According to PBEsol, ordered Ge$_{1.5}$Si$_{1.5}$N$_{4}$ (Pm, #6) ((010)-plane biaxial strain: +0.8%) has a calculated smallest direct gap of 3.167 eV.

According to PBEsol, Pd$_{2}$Ge (P6$_{3}$/mmc, #194) has a volume of 15 Å³/atom.

At the r2SCAN level, Pb$_{3}$Cd$_{2}$Se$_{5}$ (C2/m, #12) shows a volume of 27 Å³/atom.

At the LDA level, Bi2TiAlO6 (I4/m) (at 6 GPa) (remark: doubtful) shows a density of states within about 0.2 eV of the Fermi level of 0.327 states/eV per atom.

At the PBE level, PtIr (P-3m1, #164) shows a density of states within about 0.2 eV of the Fermi level of 1.290 states/eV per atom and a mean Fermi velocity of 4.047 10⁵ m/s.

As measured, MgGeN2 (Pna21) has a band gap of 4.28 eV (film, optical transmittance). At the GLLB-SC level, MgGeN$_{2}$ (P3m1, #156) (under biaxial strain of +1% in the (0001) plane, other dimensions fixed) shows a calculated band gap of 1.1 eV.

According to PBE, CuGe$_{3}$Te$_{4}$ (Cmmm, #65) (under an applied pressure of 4 GPa) has a volume of 24 Å³/atom.

According to PBE, LaAgV2O6 (P4/mmm) (at 8 GPa) has a density of states within about 0.2 eV of the Fermi level of 0.340 states/eV per atom and a largest spin moment on one atom of 0.617 μB.

At the PBEsol level, AgIrCo$_{2}$ (P4/mmm, #123) shows a Drude plasma energy (along c) of 6.546 eV, a resistivity times mean free path, ρλ (mean over directions) of 6.133 10⁻¹⁶ Ω m², a resistivity times mean free path, ρλ (in the basal plane) of 6.199 10⁻¹⁶ Ω m² and a resistivity times mean free path, ρλ (along c) of 6.005 10⁻¹⁶ Ω m².

At the WC level, ordered Zr$_{0.25}$Ti$_{0.75}$N (C2/m, #12) (uniaxial strain ε = +1.5% along [001]) shows a volume of 10 Å³/atom.

According to PBEsol, Hf$_{2}$Ti$_{2}$C$_{3}$N (R3m, #160) has a formation energy of -1.3 eV/atom.

At the PBEsol level, In3Ga2N5 (Cm) (+1.5% uniaxial strain along [010]) shows an energy relative to the unstrained cell of 1.713 meV/atom and a uniaxial stress, positive in tension of 2.707 GPa.

According to MACE-MPA-0 (machine-learned potential), FeCo$_{2}$Pd (Pmm2, #25) has a lowest optical phonon at the zone centre (negative if imaginary) of 82.50 cm⁻¹.

At the LDA level, PbMgSeTe (R3m, #160) shows a bulk modulus of 39 GPa.

According to r2SCAN, SnSi2GeO8 (P1) (remark: doubtful) has a hole mass (harmonic mean over directions) of 3.286 m_e.

According to PET-OMat-S (machine-learned potential), TaCSi (P3$_{2}$12, #153) has a lowest optical phonon at the zone centre (negative if imaginary) of -108.4 cm⁻¹.